Calculated properties

DFT (r2SCAN) run on Ti3In (space group Pmmn, no. 59), (001)-oriented surface, thickness t = 10.5 Å finished: theoretical bandgap = 0.0 eV
TM run on CoPd, film, in (10-10) orientation,, ~9 Å thick ({211} of the parent cubic lattice) finished: theoretical bandgap = 0.0 eV
r²SCAN+SOC run on Ni3In (space group P63/mmc, no. 194), (0001)-oriented surface, thickness t = 4.2 Å finished: theoretical bandgap = 0.0 eV [experimental value: bulk Ni3In (P63/mmc): band gap = 0 eV (a metal, no gap)]
hybrid DFT (HSE06) run on Au13Cu2 (space group P-1) finished: theoretical bandgap = 0.0 eV
HSE03 run on Ta2WC3 (space group I4/mmm, no. 139), (001)-oriented surface, thickness t = 19.8 Å finished: theoretical bandgap = 0.0 eV
hybrid DFT (HSE06) run on CoPdNi2 (space group P3m1), (11-20) surface, 6.4 Å film finished: theoretical bandgap = 0.0 eV
HSE12s+SOC run on In4GaP4Sb (space group Imm2) finished: theoretical bandgap = 0.6 eV
DFT (LDA) run on ordered CdS0.25Se0.75 (space group C2/m, no. 12) finished: theoretical bandgap = 0.0 eV
HSE06+D3 run on Mo3S3SeTe2 (space group Cm, no. 8), nanosheet, 1-layer finished: theoretical bandgap = 2.0 eV
MGGAC run on Zr2Co2Sn (space group P4/mbm, no. 127), (100)-oriented surface, thickness t = 7.1 Å finished: theoretical bandgap = 0.0 eV
HISS run on ordered Sn0.5Ge0.5Se0.5Te0.5 (space group Cc, no. 9), (010)-oriented surface, thickness t = 4.2 Å finished: theoretical bandgap = 1.4 eV
hybrid DFT (HSE06) run on Y5P4S, film, in (100) orientation,, thickness ≈ 9 Å, indexed as {310} in the underlying cubic cell, In substituted for the outermost Y finished: theoretical bandgap = 0.0 eV
hybrid DFT (HSE06) run on Ta2Pt4Ni3 (space group C2/m), (001) surface, 7.5 Å film finished: theoretical bandgap = 0.0 eV
HISS run on TaAu5 (space group C2/m, no. 12), (100)-oriented surface, thickness t = 17.9 Å finished: theoretical bandgap = 0.0 eV
DFT (r2SCAN) run on Ba2OHI (space group C2/m, no. 12), (100)-oriented surface, thickness t = 6.1 Å finished: theoretical bandgap = 3.6 eV
HSE12 run on Sr2SbBr (space group R-3m, no. 166), (11-20)-oriented surface, thickness t = 11.9 Å finished: theoretical bandgap = 1.4 eV